rev-vdW-DF2 run on hexagonal BN finished: volume = 9.0 Å³/atom; vs experimental value: volume = 9.04 Å³/atom (diffraction)
HSE06 run on In4SSe3 (R3m, no. 160) finished: calculated smallest direct gap = 0.748 eV
r2SCAN run on LiTl2InF6 (Fm-3m), -1% uniaxial strain along [001] finished: calculated smallest direct gap = 4.500 eV
vdW-DF-C09 run on Al2O9Sc3Ti (P4/mmm, no. 123) (remark: doubtful) finished: density of states within about 0.4 eV of the Fermi level = 0.223 states/eV per atom
PBE run on PTa (P-6m2, no. 187) finished: density = 11.05 g/cm³, mean distance to the nearest neighbour = 2.541 Å, lattice constant a = 3.321 Å, lattice constant c = 3.336 Å, mean distance from the Ta site to its 6 nearest neighbours = 2.541 Å; vs experimental value: PTa (tetragonal, I41md): density = 11.15 g/cm³
HSEsol run on H2Na2OSe (Pm, no. 6), at 4 GPa finished: calculated smallest direct gap = 3.969 eV
PBEsol run on Al2AsSb (P3m1, no. 156), -3% biaxial strain in the (0001) plane finished: lowest optical phonon at the zone centre (negative if imaginary) = 32.24 cm⁻¹
MACE-MPA-0 (machine-learned potential) run on Nb2Sc (P63/mmc, no. 194) finished: formation energy = 0.26 eV/atom